{"compound": "ordered GeS0.2Se0.6Te0.2", "space_group": "I4mm, no. 107", "method": "HSE06", "calculated lowest direct bandgap [eV]": 0.654, "reciprocal of the direction-averaged inverse hole effective mass [m₀]": 0.118}
{"compound": "SrHfO3", "space_group": "R-3", "system": "on the lattice of CaHfO3", "experiment": "SrHfO3 (Pnma): band gap 6.1 eV (film, spectroscopic ellipsometry)", "method": "HSE06", "calculated lowest direct bandgap [eV]": 6.526}
{"compound": "SnSe2", "space_group": "R-3m, no. 166", "experiment": "SnSe2 (P-3m1): smallest direct gap 1.62 eV (optical measurement)", "method": "DD-RSH-CAM", "calculated lowest direct bandgap [eV]": 1.415}
{"compound": "ordered In0.75Ga0.25As", "space_group": "P-4m2, no. 115", "system": "biaxially strained by +1.5% in the (110) plane", "experiment": "unstrained In0.75Ga0.25As (alloy, F-43m): band gap 0.57 eV (12 K, band-to-band photoluminescence peak)", "method": "HSE06", "calculated lowest direct bandgap [eV]": 0.362}
{"compound": "LaAsO4", "space_group": "I41/amd", "system": "on the lattice of InAsO4", "method": "MS0", "calculated lowest direct bandgap [eV]": 5.674}
{"compound": "PbZnSSe", "space_group": "P6_3mc, no. 186", "system": "at 3 GPa", "method": "HSE06", "calculated lowest direct bandgap [eV]": 2.252}
{"compound": "Ba2MgS2Br2", "space_group": "I4/mmm, no. 139", "method": "TPSSh", "calculated lowest direct bandgap [eV]": 3.616}
{"compound": "ordered Ga0.25Al0.75N", "space_group": "P3m1, no. 156", "experiment": "Ga0.25Al0.75N (alloy, wurtzite, P63mc): band gap 5.25 eV (film, 300 K, deep-UV photoluminescence)", "method": "HSE06", "calculated lowest direct bandgap [eV]": 4.768}
{"compound": "Sn2PtS4Se2", "space_group": "C2/m, no. 12", "system": "biaxially strained by -1% in the (100) plane", "method": "evGW@r²SCAN", "calculated lowest direct bandgap [eV]": 2.253}
{"compound": "SrZnO2", "space_group": "R-3m, no. 166", "experiment": "SrZnO2 (Pnma): band gap 3.95 eV (nanostructure, optical absorption edge)", "method": "HSE06", "calculated lowest direct bandgap [eV]": 4.464}
{"compound": "ordered Mg0.4Cd0.4Hg0.2Te", "space_group": "R3m, no. 160", "method": "LDA", "calculated lowest direct bandgap [eV]": 0.384}
{"compound": "rhombohedral Al4C3", "space_group": "R-3m", "method": "GW (G0W0@HSE06)", "calculated lowest direct bandgap [eV]": 3.038}